crystal & symmetry & case & method & remark & result & experiment \\
\hline
MgZnO2 & P3m1 & - & PET-OMat-S (machine-learned potential) & - & softest optical mode frequency at q = 0 (negative if unstable) 131.7 cm⁻¹; mean κ$_{lat}$ (T = 300 K) 40.52 W/mK; 300 K lattice thermal conductivity (LTC) transverse to the c axis 44.92 W/mK; lattice thermal conductivity in the c direction at room temperature 31.73 W/mK; κ$_l$,avg (300 K, no isotope scattering) 43.67 W/mK & - \\
zinc blende cadmium(II) selenide & F$\bar{4}$3m, #216 & biaxial ε$_∥$ = +0.5%, (001) plane & RPBE & - & theoretical band gap 0.5 eV & unstrained CdSe (sphalerite, F-43m): band gap 1.7 eV (300 K, direct) \\
perovskite KMgF3 & Pm-3m & at 6 GPa & DFT (PBE) & - & average electron effective mass 0.52 m_0 & - \\
A15 Nb$_3$Os & Pm$\bar{3}$n, #223 & - & WC & - & electronic density of states near the Fermi level (within about 0.2 eV) 0.659 states/eV per atom & - \\
ε-Ti2N & P42/mnm & - & DFT (r2SCAN) & - & unit cell dimension a 4.943 Å; c-axis lattice parameter 3.028 Å; mass density 4.926 g/cm3; average nearest-neighbor distance ⟨d$_{NN}$⟩ 2.075 Å & a = 4.945, c = 3.034 Å (rutile), density 4.91 g/cm³ (X-ray density) \\
rock salt zirconium(III) nitride & - & - & TPSS & - & electronic density of states near the Fermi level (within about 0.2 eV) 0.333 states/eV per atom; mean Fermi velocity ⟨v$_F$⟩ 10.20 10⁵ m/s & - \\
SiSn & P$\bar{6}$m2, #187 & - & PBE+D3(BJ) & - & theoretical E$_g$ (direct) 0.211 eV & - \\
hexagonal close-packed zinc metal & - & +2.4% strain applied along the [11$\bar{2}$0] axis & MACE-MPA-0 (machine-learned potential) & - & E$_{strain}$ 1.824 meV atom⁻¹; σ$_{uniaxial}$ (tensile > 0) 1.419 GPa & - \\
OTe$_3$Zn$_4$ & P$\bar{4}$3m, #215 & - & DFT (PBE) & doubtful & electronic density of states near the Fermi level (within about 0.4 eV) 0.146 states/eV per atom & - \\
alpha-diplatinum silicide & - & - & DFT (PBE) & doubtful: it includes the strain energy of another functional's geometry & ΔE$_f$ -0.7 eV/atom & formation enthalpy -190 kJ/mol (298.15 K, calorimetry) \\
Ag$_2$InSn & P4/mmm, #123 & - & r2SCAN+rVV10+SOC & - & ΔE$_f$ 0.1 eV/atom & - \\
NaCl-type sodium bromide & - & under an applied pressure of 2 GPa & HSE06@PBE & - & theoretical band gap 5.6 eV & NaBr (NaCl structure, Fm-3m) at ambient pressure: band gap 7.5 eV \\
Ga2AlAs2Sb & I-4m2 & - & MACE-MPA-0 (machine-learned potential) & - & ΔE$_f$ -0.3 eV/atom & - \\
cubic Rb2GeF6 & Fm-3m & on the lattice of Rb2PdF6 & hybrid DFT (HSE06) & - & theoretical band gap 8.7 eV & - \\
C$_7$Ge & P$\bar{4}$3m, #215 & - & DFT (r2SCAN) & - & theoretical band gap 2.6 eV & - \\
rutile SnO2 & P42/mnm & +1.5% biaxial strain in the (001) plane, other dimensions held & TPSS & - & average electron effective mass 0.17 m_0 & unstrained SnO2 (rutile, P42/mnm): electron mass 0.24 m_e \\